Calculated properties

Cd$_3$Y$_2$Pb$_3$ (P$\bar{6}$m2) by PBE -> theoretical electronic band gap 0.00 eV
ordered In$_{0.5}$Ga$_{0.5}$N (P$\bar{6}$m2) by r2SCAN -> theoretical electronic band gap 0.26 eV; vs expt.: In0.5Ga0.5N (alloy, wurtzite, P63mc): band gap 1.75 eV (film, 295 K, optical absorption)
wurtzite beryllium oxide, uniaxial strain ε = -0.8% along [0001] by GW (G0W0 from LDA) -> theoretical electronic band gap 10.73 eV; vs expt.: unstrained BeO (wurtzite, P63mc): band gap 10.6 eV
willemite-II silicon nitride, under biaxial strain of -4.5% in the (110) plane by PBEsol -> theoretical electronic band gap 3.50 eV; vs expt.: unstrained Si3N4 (amorphous): band gap 5.0 eV (approximate value)